Computed values

| Formula | Space group | Case | lab value | Theory | Remark | Result |
|---|---|---|---|---|---|---|
| GeCrTe$_{3}$ | - | nanosheet | - | PBE | - | valence band maximum below the vacuum level 4.97 eV |
| orthorhombic Sn$_{2}$Si$_{5}$Ge$_{7}$ | Imm2 | neutral vacant Ge site (site 2 of 4), 28-atom cell, from the pure elements | - | PBE | doubtful: it includes the strain energy of another functional's geometry | defect formation energy 1.27 eV |
| orthorhombic ordered Ta$_{0.25}$Nb$_{0.75}$N | Pmm2 | neutral vacant N site (next to 4 Nb and 2 Ta), 32-atom cell, from the pure elements | - | LDA | - | defect formation energy 5.35 eV |
| rhombohedral SiC$_{3}$(11$\bar{2}$0) | R3m | 7.1 Å film | - | PET-OMat-S (machine-learned potential) | - | surface formation energy 1.95 J/m² |
| Ti2Nb2CN3 | I4/mmm | - | - | PET-OMat-S (machine-learned potential) | - | average volume per atom 10.5 Å^3/atom |
| cubic Zn$_{4}$Li$_{4}$As$_{3}$P | P$\bar{4}$3m | - | - | PBE | - | calculated maximum bandgap in the neighbourhood of the Fermi energy 0.754 eV; calculated E$_{LUMO}$ − E$_{HOMO}$ 0.754 eV |
| CuY | - | thin film exposing the (110) face, about 7 Å thick, with Zr for the outermost Y | - | LDA | - | N(E) within ~0.2 eV of E$_{F}$ 1.480 states/eV per atom; highest spin magnetic moment among all atomic sites 0.000 μB |
| rhombohedral ordered In$_{0.4}$Ga$_{0.6}$As | R3m | - | - | PBEsol | - | unit-cell edge length a 4.123 Å; c-axis length 50.65 Å; density 5.434 g/cm³; ⟨d$_{NN}$⟩ 2.484 Å; minimum atomic pair distance r$_{min}$ 2.443 Å |
| monoclinic TiHf$_{2}$S$_{6}$ | C2/m | nanosheet, 2 layers | - | GLLB-SC | - | calculated bandgap energy 1.37 eV |
| trigonal Ga$_{2}$NAs(11$\bar{2}$0) | P3m1 | 5.4 Å film | - | PBEsol | - | electron affinity 4.54 eV |
| rhombohedral nickel(II) oxide (NiO) | R$\bar{3}$m | Sb replacing Ni, 1 in 14 | - | PBEsol | - | unit-cell edge length a 2.972 Å; c-axis length 7.200 Å; volume change per atom 4.996 % |
| monoclinic ordered In$_{0.75}$Al$_{0.25}$P(010) | Cm | 10.3 Å film | In0.75Al0.25P (alloy, P63mc): band gap 2.05 eV (nanostructure, 300 K, cathodoluminescence) | r²SCAN+rVV10 | - | calculated E$_{g}$ (direct) 1.654 eV |
| rhombohedral AlAg(10$\bar{1}$1) | R$\bar{3}$m | 5.1 Å film | - | r2SCAN | - | WF 4.30 eV |
| Ga$_{6}$Te$_{3}$SeS$_{2}$ | - | nanosheet | - | HSE06@PBE | doubtful | valence band maximum below the vacuum level 5.72 eV |
| rhombohedral GaInO$_{3}$(0001) | R$\bar{3}$ | 18.8 Å film | - | PBEsol | - | ⟨d$_{NN}$⟩ 1.986 Å; distance between the top and bottom atomic planes of the slab 16.70 Å; minimum atomic pair distance r$_{min}$ 1.919 Å |
| rhombohedral AlInO$_{3}$ | R3c | - | - | PBE+D3 | - | hole effective mass m$_{h}$* harmonically averaged over directions 3.007 m_e |
| rhombohedral MgGaInO$_{4}$ | R3m | - | - | r2SCAN | doubtful: it includes the strain energy of another functional's geometry | formation enthalpy -2.25 eV per atom |
| orthorhombic ordered AlP$_{0.6}$As$_{0.4}$(010) | Imm2 | 9.8 Å film | - | r2SCAN | - | electron affinity 4.53 eV |
| chalcopyrite copper gallium diselenide(110) | - | 7.9 Å film | - | r²SCAN+D3(BJ) | doubtful: it includes the strain energy of another functional's geometry | surface formation energy 0.59 J/m² |
| monoclinic NbTaScLuO$_{8}$ | P2 | - | - | HSE06 | doubtful: it includes the strain energy of another functional's geometry | ΔE$_{mix}$ vs. P2 Lu$_{2}$TaNbO$_{8}$ and P2 Sc$_{2}$TaNbO$_{8}$ 9.590 meV per atom |
| rutile SnO2 | P42/mnm | neutral Sn vacancy, under +3% of biaxial strain in the (001) plane, 24-atom cell | - | PBE | - | average outward breathing displacement of the defect's nearest neighbours 0.140 Å; largest displacement magnitude among host-lattice atoms 0.162 Å |
| W3S4Se2 | Cm | sheet, 1 layer | - | LDA | doubtful | electron affinity 3.65 eV |
| BiSbSeTe2 | R3m | sheet, 1 layer | - | HSE06@PBE | doubtful | electron affinity 4.22 eV |
| hexagonal ordered Sn$_{0.5}$Ge$_{0.5}$ | P$\bar{6}$m2 | - | - | PBE | - | average volume per atom 29.9 Å^3/atom |
| rhombohedral rubidium monoxide (Rb$_{2}$O) | R$\bar{3}$m | (10$\bar{1}$1) slab, 10.9 Å film | - | HSE06@PBE | - | calculated bandgap energy 1.58 eV |
| wurtzite aluminum phosphide(10$\bar{1}$0) | - | 13.3 Å film | bulk AlP (phase not stated): smallest direct gap 3.62 eV (77 K) | PBE+D3 | - | calculated E$_{g}$ (direct) 1.939 eV |
| monoclinic ordered Sn$_{0.25}$Ge$_{0.125}$Si$_{0.625}$ | Cm | - | - | HSE06 | - | calculated bandgap energy 0.52 eV |
| monoclinic ordered Ge$_{1.5}$Si$_{1.5}$N$_{4}$ | Pm | neutral vacant Ge site (site 2 of 3), 28-atom cell | - | r2SCAN | doubtful | highest spin magnetic moment among all atomic sites 0.677 μB |
| hexagonal TaHfN$_{2}$(11$\bar{2}$0) | P$\bar{6}$m2 | 7.5 Å film | - | LDA | - | N(E) within ~0.2 eV of E$_{F}$ 0.552 states/eV per atom |
| tetragonal Cs$_{4}$F$_{2}$ICl | P4/m | - | - | SevenNet-l3i5 (machine-learned potential) | - | formation enthalpy -2.17 eV per atom |
| rhombohedral ordered GaSe$_{0.5}$S$_{0.5}$ | R3m | nanosheet, 2 layers | - | revPBE+D3(BJ)+SOC | - | calculated bandgap energy 1.78 eV |
| demicheleite-(Br) (BiSBr) | Pnma | - | volume 26.00 Å³/atom (diffraction) | PET-MAD-S 1.6+D3(BJ) (machine-learned potential) | - | average volume per atom 27.5 Å^3/atom |